DSH+SOC run on hexagonal RbIn₂TlSe₄ (space group P6̄m2, No. 187), +2% biaxial strain in the (10-10) plane finished: calculated E_g = 1.39 eV
HSE06 run on Fr6Se2IBr (space group P-6m2), +2% biaxial strain in the (0001) plane finished: calculated smallest direct gap = 1.974 eV
HSE06+D3(BJ) run on hexagonal HfS₂ (space group P6₃mc, No. 186) finished: min. optical phonon freq. at Γ (imag. as negative) = 23.74 cm⁻¹
r2SCAN run on rhombohedral InAl₄P₄As (space group R3m, No. 160), +2% uniaxial strain along [1-100] finished: unit cell dimension a = 4.013 angstrom, c-axis length = 48.40 angstrom, density = 3.152 g/cc, ⟨d_NN⟩ = 2.397 angstrom, distance from indium to the closest atom in its first coordination shell = 2.496 angstrom, d_max from In to its first coordination shell = 2.556 angstrom
PBEsol run on rhombohedral Na₂SrGeBr₆ (space group R3, No. 146), on the lattice of Na2SrSnBr6 finished: min. optical phonon freq. at Γ (imag. as negative) = 45.75 cm⁻¹
r2SCAN run on tetragonal BeZn₃Te₄ (space group P4̄m2, No. 115), +2.4% biaxial strain in the (100) plane finished: volume = 28.0 Å3/atom
r2SCAN+SOC run on orthorhombic Sr₂Mg₂PdPtSi₄ (space group C222, No. 21), +2.25% biaxial strain in the (100) plane, other dimensions held finished: calculated E_g = 0.00 eV
r2SCAN run on scheelite-type LuVO₄ (space group I4₁/a, No. 88), +2.4% biaxial strain in the (110) plane, other dimensions held (remark: without LO-TO splitting) finished: top zone-centre optical mode = 821 cm⁻¹ [expt.: unstrained LuVO4 (I41/a): highest zone-centre phonon = 830 cm⁻¹ (Raman)]
vdW-DF-cx run on LaMo2Si2C (space group P4/mmm), +2.4% uniaxial strain along [110] finished: near-Fermi-level density of states (DOS, window half-width ≈ 0.2 eV) = 0.467 states/eV per atom, E_strained − E_unstrained = 7.121 meV atom⁻¹, longitudinal stress in uniaxial tension (+) or compression (−) = 5.791 GPa
PBEsol run on monoclinic InAl₃P₂Sb₂ (space group C2, No. 5) finished: effective mass of electrons = 0.35 m₀
HSE06+BSE run on c-BN, +3.6% uniaxial strain along [001] finished: index of refraction n at a wavelength of 589 nm accounting for electron-hole attraction = 2.260 [expt.: unstrained BN (zincblende, F-43m): refractive index = 2.117 (visible range)]
PET-OMAD-S+D3(BJ) (machine-learned potential) run on tetragonal In₂AlP₂As (space group I4̄m2, No. 119), +1.6% biaxial strain in the (001) plane (remark: without LO-TO splitting) finished: top zone-centre optical mode = 404 cm⁻¹
r2SCAN run on tetragonal BaCuGa₃ (space group I4mm, No. 107) finished: calculated E_g = 0.00 eV
HSE06 run on tetragonal SrScRu₂Ge₂ (space group P4mm, No. 99) finished: near-Fermi-level density of states (DOS, window half-width ≈ 0.2 eV) = 0.404 states/eV per atom
PBEsol run on Ag2ZnSiTe4 (space group I-4) finished: calculated smallest direct gap = 0.599 eV
PBEsol run on tetragonal Ba₂Ag (space group I4/mcm, No. 140), on the lattice of Ca2Ag finished: out-of-plane (c-axis) ρλ product = 17.11 10⁻¹⁶ Ω m²